Simulation summary

formula, symmetry, method, remark, calculated Eg [eV], experimental value
double perovskite NaCa₂IO₆, -, hybrid DFT (HSE06), -, 4.89, -
orthorhombic Ba₃Bi₄, Cmcm, hybrid DFT (HSE06), -, 0.00, -
Sc5S2, C2/c, DFT (r2SCAN), -, 0.00, -
monoclinic TbBr₂Cl, C2/m, hybrid DFT (HSE06), 4f levels left out, 5.01, -
triclinic C₁₅H₁₂MoN₂O₆, P1̄, hybrid DFT (HSE06), -, 1.87, -
orthorhombic Y₂Mo₃O₁₂, Pba2, hybrid DFT (HSE06), -, 5.03, "Y2Mo3O12 (phase not stated): optical gap = 4.1 eV (undoped, sol-gel sample, absorbs water, optical absorption)"
tetragonal HfCo₇, P4/mmm, DFT (r2SCAN), -, 0.00, -
monoclinic CsRhTiS₃, P2₁/m, DFT (r2SCAN), -, 0.00, -
rhombohedral Tl₄HoEr₃S₈, R3̄m, hybrid DFT (HSE06), 4f levels left out, 1.91, -
monoclinic GdAt₂Br, C2/m, hybrid DFT (HSE06), -, 3.09, -
orthorhombic SrHF, Pnma, hybrid DFT (HSE06), -, 4.90, -
L12 ZrAl3, Pm-3m, DFT (r2SCAN), -, 0.00, "ZrAl3 (tetragonal, I4/mmm): band gap = 0 eV (a metal, no gap)"
SrMgSn, P-62m, hybrid DFT (HSE06), -, 0.00, -
tetragonal Ca₂Ni₂GeSi, P4mm, hybrid DFT (HSE06), -, 0.00, -
trigonal FrP₃O₈, P3̄, hybrid DFT (HSE06), -, 6.91, -
monoclinic Li₂In₂GeS₆, Cc, hybrid DFT (HSE06), -, 3.13, band gap = 3.45 eV (powder)
ScOF, Fddd, hybrid DFT (HSE06), -, 6.66, -
orthorhombic Ca₃Mn₂O₇, Cmc2₁, hybrid DFT (HSE06), -, 2.67, "band gap = 1.29 eV (polycrystal, 295 K, diffuse reflectance)"
monoclinic SrPb₂O₂Br₂, C2/m, hybrid DFT (HSE06), -, 3.38, -
monoclinic Am₂BN₂I, P2₁/m, DFT (r2SCAN), -, 0.42, -
orthorhombic NiHf₈Te₆, Pmmn, hybrid DFT (HSE06), -, 0.00, -
cubic Cs₂PbCuF₆, Fm3̄m, hybrid DFT (HSE06), -, 3.14, -
rhombohedral La₈As₃Te₄Se, R3̄m, r2SCAN+rVV10, -, 0.00, -
orthorhombic BaMn₂O₄(O₂)₂, Fddd, hybrid DFT (HSE06), -, 2.28, -
triclinic C₁₃H₁₁Cl₃O₂S₄Zn, P1̄, r2SCAN+rVV10, -, 1.84, -
delafossite LuAgO2, R-3m, GW (G0W0@r2SCAN), -, 3.94, -
orthorhombic NiScInTe₃, Cmcm, r2SCAN+rVV10, -, 0.00, -
monoclinic CuMnGaS₃, Cm, hybrid DFT (HSE06), -, 2.05, -
C3H10Cl2N2, P21/c, hybrid DFT (HSE06), -, 6.44, -
tetragonal AgCu₂InF₈, I4̄, r2SCAN+U, -, 0.85, -
NaPbF5, C2/c, hybrid DFT (HSE06), -, 4.89, -
hexagonal CeAuSi, P6̄m2, hybrid DFT (HSE06), -, 0.00, -